Calculated properties

[SevenNet-0 (machine-learned potential)] Mg2WMoN4 in P-6m2 (remark: without LO-TO splitting): highest Γ-point phonon frequency = 798 cm-1
[hybrid DFT (HSE06)] Al2PSb in Ama2: average volume per atom = 24.6 A^3/atom
[r2SCAN+rVV10] rhombohedral Na₂OsCl₆ in R-3, -0.5% (0001) biaxial strain: density ρ = 3.554 g/cm3, average nearest-neighbour interatomic distance = 2.435 Å, shortest Os–neighbor distance in the first coordination shell = 2.343 Å, d_max from Os to its first coordination shell = 2.343 Å, out-of-plane strain normal to (0001) = 0.383 %
[hybrid DFT (HSE06)] monoclinic V₂Au in C2/m: formation enthalpy = -0.05 eV per atom
[r2SCAN+D3(BJ)] indium(II) selenide, atomically thin sheet: electron affinity χ = 4.28 eV
[DFT (PBEsol)] hexagonal Nb₂Sn in P6₃/mmc: density of states within about 0.2 eV of the Fermi energy = 0.971 states/eV per atom
[SevenNet-l3i5 (machine-learned potential)] Co4Ni3Ir in P2/m: bulk modulus K = 222 GPa
[PET-OMat-S (machine-learned potential)] rhombohedral Ir₃Al₃Si in R-3m, constrained to the Co₃Al₃Si lattice: polycrystalline shear modulus in the Voigt-Reuss-Hill approximation = 162.0 GPa, aggregate Young's modulus Y (VRH) = 431.3 GPa, c11 = 695.0 GPa, c12 = 335.6 GPa, c13 = 285.8 GPa, c33 = 641.8 GPa
[MACE-MPA-0 (machine-learned potential)] tetragonal URuSn₅ in P4/mmm: lowest zone-center optical phonon frequency (negative if imaginary) = 70.57 cm-1
[hybrid DFT (HSE06)] MnIr4Ge6 in I-42m, on the lattice of MnCo4Ge6: computed band-gap energy = 0.00 eV
[DFT (r2SCAN)] orthorhombic Pd₄Cu₃Ga in Cmmm, Cmmm chemical order, 33% hetero-pairs (remark: doubtful: it includes the strain energy of another functional's geometry): ΔE vs. I4/mmm order = 12.54 meV per atom
[r2SCAN+D3(BJ)] monoclinic C₁₀H₄Br₂N₄S₄ in P2₁/c, at 1 GPa: computed direct gap Eg,dir = 1.391 eV
[DFT (LDA)] Ag2Al in Cmcm (remark: doubtful: it includes the strain energy of another functional's geometry): formation enthalpy = -0.12 eV per atom
[PBE0] monoclinic La₂TaNbO₈ in C2: computed band-gap energy = 6.18 eV
[DFT (PBEsol)] tetragonal Rb₂SeCl₄Br₂ in I4/mmm: CBM effective mass = 0.45 m_0
[DFT (r2SCAN)] cubic elemental silicon in Ia-3, uniaxial [001] strain of +3.6%, laterally clamped: average nearest-neighbour interatomic distance = 2.329 Å, shortest Si–neighbor distance in the first coordination shell = 2.329 Å, d_max from Si to its first coordination shell = 2.446 Å
[MS2] LiGaSe2 in I-42d, on the lattice of LiAlSe2: computed band-gap energy = 2.72 eV [observed: unstrained LiGaSe2 (I-42d): band gap 3.3 eV (powder, diffuse reflectance)]
[PET-OMat-S (machine-learned potential)] SiSn in P-4m2: polycrystalline shear modulus in the Voigt-Reuss-Hill approximation = 28.61 GPa, aggregate Young's modulus Y (VRH) = 72.71 GPa, c11 = 96.86 GPa, c12 = 24.29 GPa, c13 = 38.43 GPa, c33 = 79.66 GPa
[MS0] tetragonal RuPd₃Ge₂Si₂ in P4mm, (001) in-plane biaxial strain of +1.5%, no out-of-plane cell relaxation: net magnetization = 0.07 Bohr magnetons per atom
[optB88-vdW] tetragonal CrCo₄Ga₃ in P4/mmm: net magnetization = 0.43 Bohr magnetons per atom [observed: CoCr0.25Ga0.75 (alloy): saturation moment per atom 0.35 μB (0 K, quenched, bulk magnetic measurements)]
[DFT (PBEsol)] tetragonal BeGa₂Te₄ in I-4, -1% (001) biaxial strain: CBM effective mass = 0.30 m_0
[GAM] trigonal In₂AlN₂As in P3m1: formation enthalpy = 0.29 eV per atom
[DFT (PBEsol)] tetragonal CrCo₂PdN in P4/mmm, uniaxial [001] strain of +2.4%, laterally clamped (remark: doubtful: two programs disagree under PBEsol): density of states within about 0.2 eV of the Fermi energy = 1.168 states/eV per atom, spin polarization P close to the Fermi level = 5.43 %, largest on-site spin moment = 1.871 Bohr magnetons, strain energy = 8.131 meV per atom, σ_uniaxial (tensile > 0) = 9.846 GPa
[DFT (r2SCAN)] tetragonal Cs₅CoSO₂ in P4/mmm: average volume per atom = 35.7 A^3/atom
[PET-OMat-S (machine-learned potential)] orthorhombic In₅GaAs₃Sb₃ in Pmm2, +0.75% (100) biaxial strain: strain energy = 0.927 meV per atom, average in-plane stress (σxx + σyy)/2 (tensile > 0) = 0.616 GPa
[MEAM (force field)] hexagonal VPt₃ in P6₃/mmc: bulk modulus K = 284 GPa
[GLLB-SC] GaAlP2 in P3m1, +2% biaxial strain in the (0001) plane, other dimensions held: harmonic mean of the directional hole effective masses = 0.328 m_0
[hybrid DFT (HSE06)] tetragonal Ca₂Ni₂O₅ in P4/mmm, +3.6% (110) biaxial strain (remark: doubtful): computed band-gap energy = 0.73 eV
[hybrid DFT (HSE06)] orthorhombic BaSr₂FeO₅ in Immm, alternating spin-up and spin-down (001) planes: computed band-gap energy = 0.00 eV
[ωB97X] monoclinic Ag₂SiS₃ in P2₁/c, uniaxial [010] strain of +3%, laterally clamped: computed direct gap Eg,dir = 7.405 eV
[MS-B86bl] rhombohedral bismuth nickel oxide in R3m: density of states within about 0.2 eV of the Fermi energy = 0.124 states/eV per atom, spin polarization P close to the Fermi level = 96.95 %, largest on-site spin moment = 1.006 Bohr magnetons [observed: BiNiO3 (P-1): ordered moment 1.76 μB (for Ni, 5 K, neutron powder diffraction)]
[DFT (r2SCAN)] tetragonal Hf₂Pt₂Co₂ZnGa in P-4m2, at 4.5 GPa: net magnetization = 0.38 Bohr magnetons per atom